DFT results

intermetallic MnFe2Co (Pmmm, no. 47) | PET-OMat-S (machine-learned potential) (remark: without LO-TO splitting) | highest Γ-point phonon frequency: 244 cm-1
strontium copper arsenide SrCu2As2 (P-3m1, no. 164), ε_biax = -1.2% in the (0001) plane | DFT (PBEsol) | volume: 19.9 Å³ per atom
CeTi2Si2Sb (P4mm, no. 99) | MACE-MPA-0 (machine-learned potential) | volume: 20.4 Å³ per atom
IrPS (Pmn21) | DFT (PBE) (remark: doubtful) | calculated minimum vertical band gap: 1.657 eV
ordered GaP0.5As0.5 (P-4m2, no. 115), ε_biax = +1% in the (100) plane | GW (G₀W₀@PBE) | calculated bandgap: 1.65 eV; vs experiment: unstrained GaP0.5As0.5 (alloy, F-43m): band gap 2.0 eV (300 K)
Cs2TeSe2 (Cmc21, no. 36), +1.6% axial strain in the [010] direction | DFT (PBE) | effective mass of electrons: 0.54 m_0
Bi7Br3 (C2/m), on the lattice of Sb7Br3 | PBE+D3(BJ) | ⟨dNN⟩: 3.015 Å | ⟨dNN⟩ (Bi site, 6-fold coordination): 3.098 Å
pyrochlore silver tantalate (Fd-3m, no. 227) | DFT (PBE) | GH: 59.13 GPa | modulus of elasticity (Hill average): 153.6 GPa | stiffness matrix element C11: 190.4 GPa | stiffness matrix element C12: 95.84 GPa | stiffness matrix element C44: 68.65 GPa
beta-diniobium nitride | DFT (PBEsol) | volume: 13.1 Å³ per atom
NaAuC2N2 (R-3), at 7.5 GPa | r2SCAN+rVV10 | volume: 13.9 Å³ per atom
MoO2, sheet, +1% biaxial strain in its plane | DFT (PBE) | calculated minimum vertical band gap: 1.657 eV
FeClI, two-dimensional (2D) nanosheet | DFT (PBEsol) | ⟨dNN⟩: 2.564 Å | thickness t measured between outermost atomic centres: 2.961 Å | lattice constant a: 3.705 Å | ⟨dNN⟩ (Fe site, 6-fold coordination): 2.609 Å
InBSeF4 (F-43m) | PET-MAD-S 1.6 (machine-learned potential) (remark: without LO-TO splitting) | highest Γ-point phonon frequency: 1046 cm-1
ordered W0.75Mo0.25Se2 (P-6m2, no. 187), +2% axial strain in the [11-20] direction | GFN1-xTB (tight binding) | calculated bandgap: 0.98 eV
ordered MgSn0.5Ge0.5O3 (Cm, no. 8), ε_biax = -1% in the (100) plane | rigid-ion Morse (force field) | volume: 11.8 Å³ per atom
lead tin tantalum oxide Pb4Sn2Ta2O13 (Imm2, no. 44) | optB88-vdW | formation energy: -2.14 eV per atom